{"compound": "Na2Bi2S3Se", "space_group": "Imm2", "method": "LDA", "volume [Å^3/atom]": 23.1}
{"compound": "Ga7P4Sb3", "space_group": "No. 8", "method": "LDA", "remark": "doubtful: it includes the strain energy of another functional's geometry", "formation energy per atom [eV per atom]": -0.24}
{"compound": "InGaSe2", "space_group": "No. 160", "method": "rVV10", "remark": "without LO-TO splitting", "maximum zone-center phonon frequency (no LO-TO splitting) [cm⁻¹]": 249}
{"compound": "LiOH", "space_group": "No. 129", "method": "PBE+D3", "energy per atom referenced to the Cmcm structure [meV per atom]": -56.94}
{"compound": "Sr2HfMnO6", "space_group": "No. 123", "system": "started as P4/mmm", "method": "LDA", "remark": "not the ground state; doubtful: it includes the strain energy of another functional's geometry", "formation energy per atom [eV per atom]": -3.13}
{"compound": "NiSb2", "space_group": "No. 58", "system": "-0.5% biaxial strain in the (010) plane", "method": "PET-MAD-S 1.6 (machine-learned potential)", "strain energy [meV per atom]": 0.552, "mean in-plane stress (negative in compression) [GPa]": -0.814}
{"compound": "CoNiGeSi", "space_group": "No. 6", "method": "r²SCAN", "remark": "doubtful: it includes the strain energy of another functional's geometry", "formation energy per atom [eV per atom]": -0.30}
{"compound": "GeSiS4", "space_group": "No. 82", "method": "PET-OMat-S (machine-learned potential)", "formation energy per atom [eV per atom]": -0.49}
{"compound": "KLiH2O2", "space_group": "No. 38", "system": "at 6 GPa", "method": "PET-MAD-S 1.6 (machine-learned potential)", "volume [Å^3/atom]": 10.4}
{"compound": "YLuO3", "space_group": "No. 156", "system": "-1% biaxial strain in the (11-20) plane", "method": "PBE", "strain energy [meV per atom]": 1.771, "mean in-plane stress (negative in compression) [GPa]": -2.004}
{"compound": "EuNi2As2", "space_group": "I4/mmm", "system": "-1.6% biaxial strain in the (001) plane", "method": "PBE", "volume [Å^3/atom]": 16.9}
{"compound": "TiMo", "space_group": "R-3m", "method": "PET-MAD-S 1.6 (machine-learned potential)", "remark": "doubtful: it relaxed to a cell whose proportions differ from the given one's by over 8%", "volume [Å^3/atom]": 16.3}
{"compound": "Y2FeCo3B4", "space_group": "No. 21", "system": "+3.6% uniaxial strain along [001]", "method": "PET-OMAD-S (machine-learned potential)", "volume [Å^3/atom]": 11.7}
{"compound": "Mn2AlB2 MAB phase", "space_group": "Cmmm", "system": "+0.5% uniaxial strain along [100]", "method": "PBE", "volume [Å^3/atom]": 9.1, "observed": "unstrained Mn2AlB2 (Cmmm): volume = 9.35 Å³/atom (diffraction)"}
{"compound": "Sr3Fe4Pb4", "space_group": "Immm", "method": "PBE", "highest spin moment of any atom [Bohr magnetons]": 2.770}
{"compound": "As2Se3", "space_group": "No. 12", "system": "on the lattice of As2Te3", "method": "r2SCAN+D3(BJ)", "remark": "without LO-TO splitting", "maximum zone-center phonon frequency (no LO-TO splitting) [cm⁻¹]": 253}
{"compound": "Bi2RuVO6", "space_group": "No. 123", "system": "at 4 GPa", "method": "vdW-DF-C09", "net magnetization [μ_B/atom]": 0.06}
{"compound": "Ta2NbN3", "space_group": "No. 174", "system": "-1% biaxial strain in the (10-10) plane", "method": "PET-MAD-S 1.6 (machine-learned potential)", "volume [Å^3/atom]": 11.3}
{"compound": "In2TeSe", "system": "free-standing 2D crystal, +1.5% biaxial strain in its plane", "method": "PBEsol", "strain energy [meV per atom]": 2.876, "average in-plane stress σ_2D (+ tensile, − compressive) [N/m]": 0.866}
{"compound": "CdO", "space_group": "P42/mnm", "method": "BLYP", "lowest optical-branch frequency at the BZ center (negative for an imaginary mode) [cm⁻¹]": 33.56}
{"compound": "MoCoSi", "space_group": "No. 216", "system": "-1% biaxial strain in the (001) plane", "method": "PBEsol", "volume [Å^3/atom]": 13.7}
{"compound": "ZnS", "space_group": "No. 186", "system": "+1.12% shear strain between [1-100] and [0001]", "method": "PBE+D3(BJ)", "computed lowest direct band-gap energy E_dir [eV]": 2.271, "observed": "unstrained ZnS (zincblende, F-43m): band gap = 3.54 eV (300 K, direct)"}
{"compound": "HfTi2VO8", "space_group": "No. 3", "system": "-0.8% biaxial strain in the (010) plane", "method": "PBEsol", "d_max from Ti to its first coordination shell [angstrom]": 2.119, "strain perpendicular to the (010) plane [%]": 0.863}
{"compound": "Ba2PbSnO6", "space_group": "Fm-3m", "method": "r²SCAN", "computed band gap [eV]": 0.00}